Calculated properties

HSE06 predicts that KLiS (space group P4/nmm) has a calculated E_g (direct) of 4.20 eV.
In the lab, Zn2In2S5 (R3m) shows a band gap of 2.7 eV (IIIa, 300 K, direct, E perpendicular to c, absorption). HSE06 gives Zn2In2S5 (space group R3m) a calculated E_g (direct) of 0.90 eV.
HSE06 predicts that ScAl3SiC4 (space group P3m1) has a calculated E_g (direct) of 2.73 eV.
r2SCAN predicts that K2Na3La3O7 (space group P3m1) has a calculated E_g (direct) of 1.35 eV.
HSE06 predicts that Tl2SnF6 (space group P-3m1) has a calculated E_g (direct) of 5.44 eV.
Experimentally, MgO (rock-salt, Fm-3m) has a band gap of 7.8 eV (approximate). HSE06 predicts that magnesium monoxide (space group P63/mmc) has a calculated E_g (direct) of 6.25 eV.
HSE06 gives YSiCl5 (space group C2/m) a calculated E_g (direct) of 4.40 eV.
HSE06 predicts that spinel zinc gallium oxide has a calculated E_g (direct) of 4.61 eV.
Measurements on InN (P63mc) find a band gap of 0.68 eV (300 K, direct). HSE06 predicts that rock-salt InN (space group Fm-3m) has a calculated E_g (direct) of 1.92 eV.
HSE06 predicts that Sr2RuH6 (space group Fm-3m) has a calculated E_g (direct) of 3.69 eV.
HSE06 predicts that K6Zn2O5 (space group P42/mnm) has a calculated E_g (direct) of 2.83 eV.
r2SCAN gives dicalcium magnesium disilicate (space group P-421m) a calculated E_g (direct) of 5.71 eV.
In the lab, Mg3V2O8 (Cmce) shows an optical gap of 3.85 eV (fundamental absorption boundary, optical absorption). r2SCAN predicts that Mg3V2O8 (space group R-3m) has a calculated E_g (direct) of 3.74 eV.
HSE06 predicts that ZrGe2N4 (space group P-3m1) has a calculated E_g (direct) of 2.59 eV.
HSE06 predicts that InTiSBr5 (space group P2/m) has a calculated E_g (direct) of 2.70 eV.
HSE06 predicts that lithium metaantimonate (space group C2/m) has a calculated E_g (direct) of 4.82 eV.
As measured, CsH (Fm-3m) has a band gap of 4.4 eV (at zero pressure). HSE06 predicts that rock-salt CsH (space group Fm-3m) has a calculated E_g (direct) of 3.22 eV.
HSE06 predicts that LiPaO3 (space group I41/amd) has a calculated E_g (direct) of 4.37 eV.
r2SCAN predicts that Ba2BiInO6 (space group I4/mmm) has a calculated E_g (direct) of 0.22 eV.
HSE06 gives PbScF7 (space group Imma) a calculated E_g (direct) of 5.83 eV.
HSE06 predicts that K3Cu3Nb2Se8 (space group C2/c) has a calculated E_g (direct) of 2.55 eV.
HSE06 gives TlGeS (space group P-3m1) a calculated E_g (direct) of 0.66 eV.
r²SCAN+rVV10 gives vacancy-ordered double perovskite Cs2SnBr6 (space group Fm-3m) a calculated E_g (direct) of 1.66 eV.
Experimentally, CuBr (F-43m) has a band gap of 3.08 eV. HSE06 predicts that copper monobromide-IV (space group P4/nmm) has a calculated E_g (direct) of 2.54 eV.
HSE06+D3 predicts that Zn2P2SeS5 (space group P21/m) has a calculated E_g (direct) of 3.24 eV and a crystal density of 3.68 g/cm3.
Experimentally, CuAlSiSe4 (tetragonal) has a density of 4.23 g/cm³. HSE06+D3 predicts that CuAlSiSe4 (space group P222) has a calculated E_g (direct) of 1.99 eV, a crystal density of 4.74 g/cm3 and a decomposition energy (negative if stable) of 24 meV atom⁻¹.
Measurements on CaO (Fm-3m) find a smallest direct gap of 7.08 eV (assigned to Γ though others put the least direct gap at X, at an unstated temperature). r2SCAN predicts that rock-salt CaO (space group Fm-3m) has a calculated E_g (direct) of 4.58 eV.
HSE06 predicts that Cu2Al2SeS3 (space group Pm) has a calculated E_g (direct) of 2.40 eV.
HSE06 predicts that TlCa2BiO6 (space group R3) has a calculated E_g (direct) of 1.81 eV.
HSE06 predicts that thallium monofluoride (space group Pbcm) has a calculated E_g (direct) of 3.87 eV.
BEEF-vdW predicts that norbergite-type Al3BO6 has a calculated E_g (direct) of 5.62 eV.
HSE06 predicts that ZnGaON (space group Pmc21) has a calculated E_g (direct) of 1.85 eV.